formula; space group; system; functional; remark; result; expt.
GaPd2Ba; R-3m; -; r²SCAN; -; volume 23.7 Å³/atom; -
Cu3LaO4; Pm-3n; at 12 GPa; PBEsol+DMFT; -; calculated band gap 0.00 eV; -
C2H6Cl5SeTa; Cmc21; -; HSE06+D3; -; calculated band gap 3.31 eV; -
NiRhPd3; Cm; -; GGA-PBEsol; -; volume 13.6 Å³/atom; -
scandium phosphide; P-6m2; +3% uniaxial strain along [11-20]; WC; -; "density of states within about 0.2 eV of the Fermi level 0.184 states/eV per atom; mean Fermi velocity 3.959 10⁵ m/s"; -
NiCo2Fe; P4/mmm; -; vdW-DF-cx; -; "density of states within about 0.2 eV of the Fermi level 0.968 states/eV per atom; mean Fermi velocity 3.146 10⁵ m/s; spin polarisation near the Fermi level -49.80 %; largest spin moment on one atom 2.552 μB"; -
Li5PS4Cl2; Amm2; -4.5% uniaxial strain along [010], other dimensions held; HSE06@PBE; -; calculated band gap 3.62 eV; -
Al3CoNi2; P4/mmm; -; LDA; -; density of states within about 0.2 eV of the Fermi level 0.483 states/eV per atom; -
alpha-carbon tetrafluoride; C2/c; -; evGW0@r2SCAN; -; calculated smallest direct gap 15.24 eV; -
hexagonal close-packed ruthenium; -; -1.6% biaxial strain in the (0001) plane; MS-PBEl; -; volume 13.1 Å³/atom; unstrained Ru (P63/mmc): volume = 13.55 Å³/atom (diffraction)
In4Ga3N6Sb; R3m; -; HSE; doubtful: it includes the strain energy of another functional's geometry; formation energy 0.04 eV/atom; -
Nb5Mo; P4/mmm; -; MS2; -; calculated band gap 0.00 eV; -
ZnIrFeTi; F-43m; spins parallel; LDA; -; volume 12.7 Å³/atom; -
C16H12O2; P21; -; SevenNet-l3i5+D3(BJ) (machine-learned potential); -; formation energy -0.09 eV/atom; -
Ni2CoTi; P4/mmm; -; LDA; -; net magnetic moment 0.04 μB/atom; -
InCrTe4; P2/m; -4.5% uniaxial strain along [010]; M06-SX; -; net magnetic moment 0.00 μB/atom; -
CH7N7O4; Pc; -1% biaxial strain in the (001) plane; HISS; doubtful; mean electron effective mass 5.64 m_e; -
RbCsBr2F4; R-3m; -; HSE; -; "density 3.985 g/cm³; mean distance to the nearest neighbour 2.201 Å; lattice constant a 5.778 Å; lattice constant c 19.64 Å; mean distance from the F site to its first shell of neighbours 1.950 Å"; -
Al3Ga2InP6; P3m1; -; PET-OMat-S (machine-learned potential); -; lowest optical phonon at the zone centre (negative if imaginary) 42.88 cm⁻¹; -
antiperovskite InSc3N; -; at 6 GPa; GGA-PBEsol; -; density of states within about 0.2 eV of the Fermi level 0.431 states/eV per atom; -
Cd2PbSeTe2; P3m1; at 2 GPa; r²SCAN; -; hole mass (harmonic mean over directions) 0.362 m_e; -
SnCoFeCuGe; Pmma; spins up-up-down-down; r²SCAN; -; calculated band gap 0.00 eV; -
Nb2Ti; Cmcm; +2% biaxial strain in the (100) plane; mBEEF; -; calculated band gap 0.00 eV; -
AgAuBa; C2/m; -; LDA; -; volume 26.8 Å³/atom; -